DFT results

Formula  Symmetry  System  observed  Functional  Remark  Result
layered double perovskite Cs4CdBi2Cl12  -  -  optical gap = 3.33 eV (powder, diffuse reflectance)  hybrid DFT (HSE06)  -  calculated E_g^dir 3.974 eV; m_h* (harmonic average over directions) 1.317 mₑ
Ni1 O4 V1  C2/m, monoclinic  uniaxially strained by +3% along [010]  -  DFT-PBEsol  doubtful  strain energy E_s 5.811 meV per atom; uniaxial stress (+ tensile, − compressive) 5.390 GPa